Simulation summary

tetradymite-type Sb2SeTe2 [R-3m], As substituting for Te, 1 in 14 by PET-OMat-S (machine-learned potential) (remark: doubtful: it includes the strain energy of another functional's geometry) → substitution energy 0.46 eV
CoAuIn2Al2 [R-3m] by DFT (r2SCAN) → volume per atom 19.3 Å³/atom
La3Mg [Pm-3m], (111) surface, 11.6 Å film by optB88-vdW → density of states within about 0.2 eV of the Fermi energy 1.388 states/eV per atom
CdI2-type PtO2, atomically thin sheet, 1L by r²SCAN+D3(BJ) → average nearest-neighbour interatomic distance 2.035 Å, vertical distance between the top and bottom atoms 1.896 Å, unit-cell edge length a 3.119 Å
Ga5P2As3 [R3m], point defect S(P) (site 2 of 2), 1 out of 8 by DFT (LDA) (remark: doubtful: it includes the strain energy of another functional's geometry) → substitution energy 0.18 eV
β-Ga2O3 [C2/m], (110) surface, 6.0 Å film by PBE0@PBE (remark: doubtful: the cells may differ in a second way, such as a distortion that only some of them made, so their differences needn't come from the stated change) → theoretical bandgap 4.66 eV; vs expt.: bulk Ga2O3 (beta, monoclinic, C2/m): band gap = 4.6 eV (powder, 300 K, diffuse reflectance)
NaLiTaNbO6 [R3] by DFT-PBEsol → Debye temperature from elastic constants 381.7 K
intermetallic TiCo2Al [P4/mmm] by DFT-PBEsol → density of states within about 0.2 eV of the Fermi energy 0.690 states/eV per atom, average electron speed at the Fermi level 2.824 10⁵ m/s
titanium molybdenum silicide TiMoSi2 [Imm2], (100) surface plane, 4.6-Å-thick slab by DFT-PBEsol → density of states within about 0.2 eV of the Fermi energy 0.639 states/eV per atom
rock-salt TlBr [Fm-3m], point defect V(Tl)^0, calculated in a cell of 32 atoms by DFT-PBE → average outward displacement of the defect's nearest neighbors 0.082 Å, maximum displacement of a host atom from its unrelaxed position 0.086 Å
TaNbAsP [Imm2], (010) surface plane, 10.2-Å-thick slab by DFT-PBEsol → surface energy γ 2.79 J/m²
stishovite (SiO2) [P42/mnm], (100) surface, 8.5 Å film by DFT (r2SCAN) → EA 3.44 eV; vs expt.: SiO2 (amorphous): electron affinity = 0.9 eV (298 K)
SnO2 [P3121], (0001) surface, 8.3 Å film by HSE06+D3(BJ) → EA 5.18 eV; vs expt.: SnO2 (P42/mnm): electron affinity = 4.8 eV
InAlSeTe [P3m1] by PBE+D2 → theoretical bandgap 0.38 eV
WO3 [P4/nmm] by DFT-PBEsol → modulus of rigidity (Hill average) 101.5 GPa, Hill-averaged Young's modulus 257.8 GPa, second-order elastic constant C11 350.2 GPa, second-order elastic constant C12 207.4 GPa, second-order elastic constant C13 94.23 GPa, second-order elastic constant C33 253.3 GPa
2H-GaP, (11-20) surface plane, 7.8-Å-thick slab by DFT-PBE → ionization potential (IP) 5.55 eV; vs expt.: GaP (F-43m): ionisation energy = 5.83 eV (photothreshold)